## alpha-Ga4GeO8, Al_Ga center (6-fold site), 1 out of 8
PET-OMAD-S (machine-learned potential) results
substitution energy: -2.9 eV

## B2NP (R3m), (11-20) surface, 7.3 Å film
DFT-HSE06 results
calculated smallest direct gap: 1.814 eV

## Pb3SSeTe (P3m1), (11-20) surface, 8.9 Å film
DFT-HSE06 results
ionization potential: 5.2 eV

## MoWNb2S8 (Pmm2, orthorhombic)
r²SCAN+rVV10 results
density of states within about 0.4 eV of the Fermi level: 0.367 states/eV per atom

## Pb2GaHg2Pt (R-3m, rhombohedral), Ir_Pt center, 1 out of 4
PET-OMat-S (machine-learned potential) results
substitution energy: 1.1 eV

## fluorite-type CuAl2
DFT-PBE results
lattice constant a: 5.783 Å
density: 4.035 g/cm³
mean distance to the nearest neighbour: 2.504 Å
shortest distance between two atoms: 2.504 Å
measured: CuAl2 (θ, I4/mcm): density 4.27 g/cm³

## PtSnTe4 (C2/m, monoclinic)
PET-OMat-S (machine-learned potential) results
remark: doubtful: it relaxed to a cell whose proportions differ from the given one's by over 8%
formation energy: -0.3 eV per atom

## GeSi3 (P3m1, trigonal), Va_Si^0 center (site 6 of 12), supercell of 48 atoms
DFT-PBE results
largest spin moment on one atom: 0.004 μB

## Zn2CdMgGe2O8 (Imm2, orthorhombic)
RPBE results
remark: doubtful
hole mass (harmonic mean over directions): 2.829 m_e

## Ti2CN (R-3m, rhombohedral)
DFT-PBEsol results
density of states within about 0.4 eV of the Fermi level: 0.321 states/eV per atom

## ZnMn (110) surface (Pm-3m, cubic), 17.0 Å thick film
DFT-PBE results
remark: not the ground state
work function: 4.6 eV

## WTi (100) surface (P2_1/m, monoclinic), 5.5 Å thick film
DFT-PBE results
surface energy: 2.5 J/m²

## ReNCl4 (I4, tetragonal), Va_Cl^0 center, supercell of 24 atoms
rev-vdW-DF2 results
mean outward shift of the defect site's first shell of neighbours: 0.330 Å
largest shift of a host atom: 0.346 Å

## AcH2 (Fm-3m), (111) surface, 16.9 Å film
DFT-r2SCAN results
work function: 2.2 eV

## GaIn2K (F-43m, cubic)
DFT-PBEsol results
formation energy: 0.0 eV per atom

## In5GaSe6, sheet
DFT-PBEsol results
remark: doubtful
electron affinity: 4.3 eV

## SrZn2N2 (P-3m1), (11-20) surface, 3.6 Å film
DFT-PBE results
ionization potential: 3.2 eV

## ZnNiZr2Ge2 (Immm, orthorhombic)
SevenNet-l3i5 (machine-learned potential) results
shear modulus (Hill average): 47.66 GPa
Young's modulus (Hill average): 127.0 GPa
Poisson's ratio (Hill average): 0.333
longitudinal speed of sound in a polycrystal: 5.039 km/s
transverse speed of sound in a polycrystal: 2.524 km/s
elastic Debye temperature: 329.7 K

## rock-salt HfC
revPBE results
density of states at the Fermi level: 0.146 states/eV per atom

## BiSbTe3, sheet
DFT-PBE results
remark: doubtful
electron affinity: 4.4 eV

## CoVSi (100) surface (Pnma, orthorhombic), 11.9 Å thick film
PET-OMAD-S (machine-learned potential) results
surface energy: 3.5 J/m²

## Al2AsP (P-4m2, tetragonal), As_P^0 center, 32-atom supercell, referenced to the pure elements
SevenNet-l3i5+D3(BJ) (machine-learned potential) results
formation energy: 0.3 eV

## Pt2Sn2Se3S5, two-dimensional (2D) nanosheet
DFT-PBE results
remark: doubtful
electron affinity: 4.8 eV

## quartz (SiO2) (P3_121, trigonal), (10-10) surface, 10.0 Å thick film
DFT-PBEsol results
mean distance to the nearest neighbour: 1.610 Å
distance between the film's outermost nuclei: 8.817 Å
shortest distance between two atoms: 1.532 Å

## InLi (110) surface (Pm-3m, cubic), 9.4 Å thick film
DFT-r2SCAN results
work function: 3.5 eV

## AlB2P3 (P3m1)
HSEsol results
calculated smallest direct gap: 2.224 eV

## Mg2CaSb2 (P-3m1, trigonal), Ge_Sb center, with 8.33% germanium
DFT-PBEsol results
lattice constant a: 4.623 Å
lattice constant c: 7.419 Å
mean distance from the doped site to its 7 nearest neighbours: 2.869 Å
change in volume per atom: -1.443 %

## α-GeSe (Pnma), sheet, 2 layers
PW91 results
calculated band gap: 1.1 eV
measured: GeSe (Pnma): band gap 1.26 eV (nanostructure, 4 layers, diffuse reflectance)

## GaCsS2-mC16
DFT-PBEsol results
bulk modulus: 16 GPa

## β-Si3N4, O_N center (site 2 of 2), with 6.25% oxygen
DFT-PBEsol results
calculated widest gap near the Fermi level: 3.853 eV
calculated gap between filled and empty levels: 0.000 eV
measured: undoped Si3N4 (amorphous): band gap 5.0 eV (stoichiometric)

## TiH2, (101)-cut slab, ≈8-Å-thick layer
revPBE results
work function: 3.9 eV

## β-MnO2 (P4_2/mnm, tetragonal), vanadium substitutional on Mn, 1 out of 8
DFT-PBEsol results
lattice constant a: 4.401 Å
lattice constant c: 2.818 Å
mean distance from the doped site to its 6 nearest neighbours: 1.869 Å
change in volume per atom: 0.996 %